First-principles data

GeSe2 (germanium diselenide) (space group P4_12_12, No. 92) by r²SCAN+rVV10 → formation energy per atom -0.24 eV atom⁻¹ [experiment: GeSe2 (P21/c): formation enthalpy = -102 kJ/mol (by combustion calorimetry in fluorine)]
InSbS2 (space group R3m) by DFT-LDA (remark: doubtful: it includes the strain energy of another functional's geometry) → formation energy per atom -0.32 eV atom⁻¹
HgMgPb2S4 (space group Pmm2, No. 25) by DFT (PBEsol) → formation energy per atom -0.61 eV atom⁻¹
Ta2SrBaO6 (space group P4/mmm, No. 123) by r²SCAN+rVV10 (remark: doubtful: it includes the strain energy of another functional's geometry) → formation energy per atom -3.23 eV atom⁻¹
Ga2Ni4FeMn (space group P4/mmm, No. 123) by MACE-MPA-0 (machine-learned potential) → formation energy per atom -0.27 eV atom⁻¹
CdZnSr4Si4O2S12 (space group P-4, No. 81) by HSE06 hybrid DFT → formation energy per atom -1.63 eV atom⁻¹
ZnCoBa2N2 (space group Pmmm, No. 47) by DFT (PBEsol) → formation energy per atom -0.38 eV atom⁻¹
PdMoS4 (space group P2_1/c, No. 14) by optB88-vdW (remark: doubtful: it includes the strain energy of another functional's geometry) → formation energy per atom -0.51 eV atom⁻¹
Ti4S3SeTe4 (space group P3m1) by vdW-DF2 → formation energy per atom -0.84 eV atom⁻¹
RhRuSr8O12 (space group R-3, No. 148) by MACE-MPA-0 (machine-learned potential) → formation energy per atom -2.45 eV atom⁻¹
ordered LuSe0.8S0.2 (space group I4/mmm, No. 139) by DFT (PBEsol) → formation energy per atom -1.68 eV atom⁻¹
CdZnRb2As2 (space group P-4m2, No. 115) by r2SCAN meta-GGA → formation energy per atom -0.51 eV atom⁻¹
NbCs2Br4I2 (space group I4/mmm, No. 139) by WC (remark: doubtful: it includes the strain energy of another functional's geometry) → formation energy per atom -1.38 eV atom⁻¹
AlB4NP4 (space group R3m) by DFT-LDA (remark: doubtful: it includes the strain energy of another functional's geometry) → formation energy per atom -0.21 eV atom⁻¹
TaCoP (space group Pnma) by DFT (PBEsol) → formation energy per atom -0.94 eV atom⁻¹
BaCs2Ge2Te4 (space group C2/m, No. 12) by r2SCAN meta-GGA → formation energy per atom -0.94 eV atom⁻¹
Y3ScGeBiTe2 (space group Pm, No. 6) by r²SCAN+SOC → formation energy per atom -1.32 eV atom⁻¹
Hg8S6TeSe (space group Pm, No. 6) by DFT-LDA (remark: doubtful: it includes the strain energy of another functional's geometry) → formation energy per atom -0.23 eV atom⁻¹
Pd5NiSi3 (space group I-4m2, No. 119) by DFT (PBEsol) → formation energy per atom -0.61 eV atom⁻¹
MoCs3O3H3 (space group R3, No. 146) by HSE06 hybrid DFT → formation energy per atom -1.16 eV atom⁻¹
Ti3Sr2O8 (space group C2/m, No. 12) by TPSS → formation energy per atom -3.16 eV atom⁻¹
Mo3WSSe7 (space group P3m1, No. 156) by rVV10 → formation energy per atom -0.60 eV atom⁻¹
Fe3Al4 (space group I4/mmm) by DFT-LDA (remark: doubtful: it includes the strain energy of another functional's geometry) → formation energy per atom -0.25 eV atom⁻¹
Ni2Np (space group R-3m, No. 166) by PET-OMat-S (machine-learned potential) (remark: doubtful) → formation energy per atom -0.14 eV atom⁻¹